Simulation summary

At the vdW-DF-cx level, a 2D form of HfVTe₄ [P2/m, #10] (2L) shows a density of states within about 0.2 eV of the Fermi level of 0.520 states/eV per atom, a spin polarisation near the Fermi level of 59.91 % and a largest spin moment on one atom of 1.617 μB. According to CHGNet 0.3.0 (machine-learned potential), SrCu2Sb2 [P4/nmm] has a volume of 22.8 Å³ per atom. At the r2SCAN+rVV10 level, a 2D form of shcherbinaite (vanadium pentoxide) (1-layer-thick film) shows an electron affinity of 6.64 eV. Experiment gives V2O5 (Pmmn) an electron affinity of 6.46 eV. At the LDA level, the (100) surface of MnGaSn [P4/nmm] (8.1 Å film) shows a density of states within about 0.2 eV of the Fermi level of 0.616 states/eV per atom, a spin polarisation near the Fermi level of -18.41 % and a largest spin moment on one atom of 2.472 μB. According to r2SCAN, a neutral Si_Ge center (next to 6 Co and 3 Ti) in Ti₃Co₃Ge₂Si [P3, #143] (vs. pure elements, 27 atoms/cell) (remark: doubtful: it includes the strain energy of another functional's geometry) has a defect formation energy of -0.72 eV. At the PBEsol level, a Mg_In center (next to 12 In) in AuAg₄In₃ [P6̄m2, #187] (1 out of 12) (remark: doubtful) shows a density of states within about 0.4 eV of the Fermi level of 0.300 states/eV per atom. At the MACE-MPA-0 (machine-learned potential) level, sodium cuprate(III) [C2/m, #12] shows a volume of 12.3 Å³ per atom. As measured, it has a volume of 11.44 Å³/atom (diffraction). At the WC level, the (010) surface plane of K₂PbSiTe₄ [C2/m, #12] (8.4 Å thick) (remark: doubtful: it includes the strain energy of another functional's geometry) shows a surface energy of 0.12 J/m². At the PBEsol level, a neutral Hᵢ center in CaZnBiF [P4/nmm, #129] (vs. pure elements, 32 atoms/cell) shows a defect formation energy of 0.55 eV. At the PBEsol level, the (101̄0) surface plane of ScRuGe [P6̄2m, #189] (11.9 Å thick) shows a work function of 3.99 eV. According to r2SCAN+D3(BJ)-ATM, the (112̄0) surface plane of rubidium hexafluoroantimonate [R3̄, #148] (3.9 Å thick) has a surface energy of 0.18 J/m². At the LDA level, the (010) surface plane of CrWB₂ [Amm2, #38] (9.1 Å thick) (remark: doubtful) shows a work function of 5.03 eV. According to HSE03, the (100) surface plane of Sc₅InN₆ [C2/m, #12] (14.3 Å thick) has an electron affinity of 2.78 eV. According to LDA, S substituting for Sb in ZnSnSb2 [I-42d] (1 in 16) (remark: doubtful: it includes the strain energy of another functional's geometry) has a substitution energy of -0.41 eV. According to HSE06@PBE, Y₂InN₃ [P3̄m1, #164] has a calculated widest gap near the Fermi level of 2.425 eV and a calculated gap between filled and empty levels of 2.425 eV. At the PBE level, the (100) surface plane of WGeSi [I4mm, #107] (9.9 Å thick) shows a calculated band gap of 0.00 eV.